At the r²SCAN+SOC level, Ti2C (P-3m1, #164) shows a volume of 13.3 Å^3/atom.
According to DFT-PBEsol, Ba4Te3O (Pm-3m, #221) has a volume of 38.1 Å^3/atom.
According to DFT-PBEsol, HfGeS2 (R-3m, #166) has a volume of 21.2 Å^3/atom.
At the PBEsol+D3(BJ) level, PNO (I212121) (-1.6% uniaxial strain along [100]) shows a volume of 12.0 Å^3/atom.
According to rSCAN, ZrNi3B (Pm-3m) has a volume of 11.9 Å^3/atom.
According to DFT-r2SCAN, In5Ga2P5As2 (R3m, #160) (biaxially strained by -1.5% in the (0001) plane) has a volume of 24.4 Å^3/atom.
At the DFT-PBEsol level, La2AgGa3 (P3m1, #156) (P = 1.5 GPa) shows a volume of 22.5 Å^3/atom.
At the PET-OMat-S+D3(BJ) (machine-learned potential) level, KLiRbIrH6 (F-43m) shows a volume of 13.8 Å^3/atom.
At the PET-MAD-S 1.6 (machine-learned potential) level, Cr3Si-type Nb3Sb (biaxially strained by +1.2% in the (110) plane) shows a volume of 18.8 Å^3/atom. In the lab, unstrained Nb3Sb (Pm-3n) shows a volume of 18.24 Å³/atom (diffraction).
According to TM, CaAu2Si2 (Fmmm, #69) has a volume of 18.4 Å^3/atom. Experiment gives CaAu2Si2 (I4/mmm) a volume of 18.70 Å³/atom (diffraction).
According to HISS, Cs3LuBrCl5 (P1, #1) has a volume of 38.8 Å^3/atom.
According to SCAN+rVV10, WMo3Se7Te (P3m1, #156) (P = 4.5 GPa) has a volume of 19.5 Å^3/atom.
According to PET-MAD-S 1.6 (machine-learned potential), GaAl2P3 (Imm2) (+1% biaxial strain in the (001) plane) has a volume of 20.6 Å^3/atom.
According to HISS, BaCuInSi2 (I-4m2, #119) has a volume of 21.5 Å^3/atom.
According to DFT-r2SCAN, BaS2 (I4/mcm) has a volume of 27.7 Å^3/atom. Experiment gives BaS2 (C2/c) a volume of 29.04 Å³/atom (diffraction).
According to HSE12s, Ag5Sn (R32) (+3.6% biaxial strain in the (10-10) plane) has a volume of 19.4 Å^3/atom.
According to MS1, Ca3SeC3 (Cmmm) (+0.5% uniaxial strain along [010]) has a volume of 21.7 Å^3/atom.
According to optB88-vdW, V2Te (P4/nmm, #129) has a volume of 18.9 Å^3/atom.
At the PET-OMat-S (machine-learned potential) level, Ti3Al3Si2C4 (P-3m1) shows a volume of 12.1 Å^3/atom.
According to DFT-PBEsol, RuIr5 (Cmmm, #65) has a volume of 13.9 Å^3/atom.
According to SevenNet-0+D3(BJ) (machine-learned potential), LiZrRuAs (F-43m, #216) has a volume of 15.0 Å^3/atom.
At the DFT-r2SCAN level, NaAuS2 (P4/mbm, #127) shows a volume of 21.5 Å^3/atom.
At the DFT-PBEsol level, Mn2CoZn (P4mm, #99) (biaxially strained by -1.5% in the (100) plane) (remark: doubtful) shows a volume of 11.3 Å^3/atom.
According to r²SCAN+SOC, BaNiSn3 (I4mm, #107) (biaxially strained by -2% in the (001) plane) has a volume of 25.0 Å^3/atom.